{"formula": "F6 K2 Pb1", "sg": "P21/c", "xc": "r²SCAN+rVV10", "ΔH_f [eV atom⁻¹]": -2.64}
{"formula": "K1 Te2 Y1", "sg": "R-3m", "xc": "DFT-PBE", "calculated lowest direct bandgap [eV]": 2.17}
{"formula": "Br6 Ca1 Sr2", "sg": "R-3", "xc": "DFT (r2SCAN)", "high-frequency dielectric constant ε_∞ (r2SCAN)": 2.90}
{"formula": "Ba1 N2 O1 W1", "sg": "P3m1", "xc": "DFT (r2SCAN)", "ΔH_f [eV atom⁻¹]": -1.51}
{"formula": "Fe6 Ge2 P1", "sg": "P-62m", "xc": "DFT-PBE", "ΔH_f [eV atom⁻¹]": -0.23}
{"formula": "F6 Na1 Sb1", "sg": "R-3", "xc": "DFT-PBE", "atomic volume [Å3/atom]": 18.3, "expt.": "F6 Na1 Sb1 (Fm-3m): volume 17.13 Å³/atom (diffraction)"}
{"formula": "La2 S4 Sn1", "sg": "I-42d", "xc": "r²SCAN+rVV10", "ΔH_f [eV atom⁻¹]": -1.91}
{"formula": "Cl1 Ir1 Se1", "sg": "P63mc", "xc": "r²SCAN+rVV10", "calculated E_gap [eV]": 1.83}
{"formula": "K2Hf2O5", "sg": "Pnna", "xc": "DFT (r2SCAN)", "atomic volume [Å3/atom]": 15.0}
{"formula": "Cu2 P4 Ti3", "sg": "P-3m1", "xc": "DFT (r2SCAN)", "magnetic moment per atom [Bohr magnetons per atom]": 0.00}
{"formula": "NaInS2", "sg": "P2", "case": "start: r²SCAN", "xc": "GW (G₀W₀@r²SCAN)", "calculated E_gap [eV]": 1.21, "expt.": "NaInS2 (R-3m): band gap 2.3 eV"}
{"formula": "Er1 Ru1 Sn1", "sg": "Imm2", "xc": "DFT-PBE", "shear modulus G [GPa]": 30.6, "Young's modulus E [GPa]": 84}